Simulation summary

Task: estimate the PBEsol result for ZrMgN2 (R-3m) (P = 5 GPa).
Answer: lowest optical phonon frequency at Γ (imaginary shown as negative) 182.9 1/cm, mean electronic dielectric constant ε_∞ 8.892, lattice thermal conductivity (κ_xx + κ_yy + κ_zz)/3 at 300 K 21.43 W/m-K, lattice thermal conductivity perpendicular to the c axis at 300 K 24.51 W/m-K, c-axis lattice thermal conductivity at 300 K 15.28 W/m-K and isotopically pure lattice thermal conductivity κ_pure at 300 K, averaged over x, y and z 22.51 W/m-K

Q: What does r2SCAN+SOC give for CdCa4SrSe6 (C2/m) (biaxial ε_∥ = -1.2%, (010) plane)?
A: The theoretical minimum direct band gap is 2.427 eV.

Q: What does r2SCAN give for alpha-SnS (Pnma) (P = 1.5 GPa)?
A: The theoretical minimum direct band gap is 1.257 eV.
In the lab, SnS (alpha-SnS, orthorhombic Pnma) at ambient pressure shows a smallest direct gap of 1.3 eV (single crystal, 300 K, spectroscopic ellipsometry).

Task: estimate the r2SCAN result for Ge3Si2C (I-4m2) (biaxial ε_∥ = -0.5%, (001) plane).
Answer: theoretical electronic band gap 0.0 eV

Task: estimate the PET-MAD-S 1.6 (machine-learned potential) result for CuGe2Sb3 (Imm2).
Answer: K_0 50 GPa

Q: What does HSE06+BSE give for SiHF3 (Cmc21) (P = 4.5 GPa)?
A: The binding energy of the first direct exciton is 2.546 eV, the photon energy of the first optically allowed exciton resonance is 7.808 eV and the refractive index n at 589 nm with electron-hole interaction is 1.511.

Q: What does HSE06 give for ordered Hf0.25Zr0.75O2 (Pmm2)?
A: The theoretical electronic band gap is 6.0 eV.

Q: What does r2SCAN give for BN (F-43m) (+1% uniaxial deformation along [001]) (remark: without LO-TO splitting)?
A: The highest optical phonon frequency at Γ is 1038 1/cm.
In experiments on unstrained BN (F-43m), the highest zone-centre phonon is 1054 cm⁻¹.

Task: estimate the PBEsol result for Al2GaB2Sb5 (R3m) (-0.5% uniaxial deformation along [0001]).
Answer: strain-induced change in total energy 0.250 meV per atom and σ (uniaxial, tension positive) -0.660 GPa

Task: estimate the PET-OMAD-S (machine-learned potential) result for SnPtAgLi (F-43m).
Answer: mean atomic volume 16 A^3/atom

Q: What does HSE06 give for HfPt2Ga (P63/mmc) (+1.5% biaxial strain in the (11-20) plane, other dimensions held)?
A: The lowest optical phonon frequency at Γ (imaginary shown as negative) is 58.33 1/cm.

Q: What does RPA@r2SCAN give for MoNi5 (P-62m)?
A: The E_f is 0.0 eV per atom.